Calculated properties

PBEsol+D3 run on Cu2Al (space group P-3m1) finished: atomic volume = 12 Å³ per atom
r2SCAN meta-GGA run on NiAs-type TiS, -2.4% axial strain in the [1-100] direction finished: atomic volume = 15 Å³ per atom; vs observed: unstrained TiS (P63/mmc): volume = 15.18 Å³/atom (diffraction)
r²SCAN+rVV10 run on B2NAs (space group P-4m2) finished: atomic volume = 10 Å³ per atom
HSE06 hybrid DFT run on Sc3Sb2S (space group Immm) finished: atomic volume = 23 Å³ per atom
rigid-ion Morse (force field) run on rutile-type ZrO2 finished: atomic volume = 13 Å³ per atom; vs observed: ZrO2 (P21/c): volume = 11.73 Å³/atom (298 K, diffraction)
DFT (PBEsol) run on AuCuAl2Se4 (gold copper aluminum selenide) (space group I-4) finished: atomic volume = 23 Å³ per atom
DFT-LDA run on BiInSb2Se6 (space group R3m) finished: atomic volume = 26 Å³ per atom
HSE06+D3(BJ) run on GeGaSbSe (space group P3m1) finished: atomic volume = 26 Å³ per atom
r²SCAN+SOC run on ordered Mo0.75W0.25 (space group Pm-3n) finished: atomic volume = 16 Å³ per atom
HISS run on Ba2Sr2AsBiO (space group Imm2) finished: atomic volume = 33 Å³ per atom
HSE06 hybrid DFT run on Mn-Ga compound MnGa4 (space group Im-3m), under biaxial strain of +1% in the (111) plane finished: atomic volume = 18 Å³ per atom
MACE-MPA-0 (machine-learned potential) run on BaCu2GeS4 (space group P3121), under biaxial strain of +1.6% in the (0001) plane finished: atomic volume = 23 Å³ per atom; vs observed: unstrained BaCu2GeS4 (P31): volume = 21.65 Å³/atom (diffraction)